{"compound": "Mg2Ti3O8", "space_group": "#1", "method": "PBE0", "calculated minimum direct band gap [eV]": 5.51, "calculated density [g/cm³]": 3.95, "E_compound − E_competing phases [meV atom⁻¹]": 37}
{"compound": "Ra2HfO4", "space_group": "#62", "method": "HSE06 hybrid DFT", "calculated minimum direct band gap [eV]": 4.67, "calculated density [g/cm³]": 7.93, "E_compound − E_competing phases [meV atom⁻¹]": 152}
{"compound": "Nb2MoO8", "space_group": "#4", "method": "HSE06 hybrid DFT", "calculated minimum direct band gap [eV]": 3.87}
{"compound": "AuInO2", "space_group": "#166", "method": "HSE06 hybrid DFT", "calculated minimum direct band gap [eV]": 2.52}
{"compound": "NbSb3O7", "space_group": "#2", "method": "HSE06 hybrid DFT", "calculated minimum direct band gap [eV]": 3.17, "calculated band gap in the presence of spin-orbit coupling [eV]": 3.13, "calculated density [g/cm³]": 5.40, "E_compound − E_competing phases [meV atom⁻¹]": 56}
{"compound": "SrTiSiO5", "space_group": "#15", "method": "HSE06+D3", "calculated minimum direct band gap [eV]": 4.77, "calculated band gap in the presence of spin-orbit coupling [eV]": 4.67, "calculated density [g/cm³]": 4.28, "E_compound − E_competing phases [meV atom⁻¹]": -1}
{"compound": "InAl4BiSb4", "space_group": "#156", "method": "r2SCANh", "calculated minimum direct band gap [eV]": 0.64, "calculated density [g/cm³]": 4.94, "E_compound − E_competing phases [meV atom⁻¹]": 29}
{"compound": "lanthanum(III) molybdate", "space_group": "#15", "method": "HSE06 hybrid DFT", "calculated minimum direct band gap [eV]": 5.26, "calculated density [g/cm³]": 4.82, "E_compound − E_competing phases [meV atom⁻¹]": 21, "experimental value": "band gap 3.6 eV (crystalline La2Mo3O12 with isolated MoO4 tetrahedra, powder, diffuse reflectance), density 4.77 g/cm³ (given as specific gravity)"}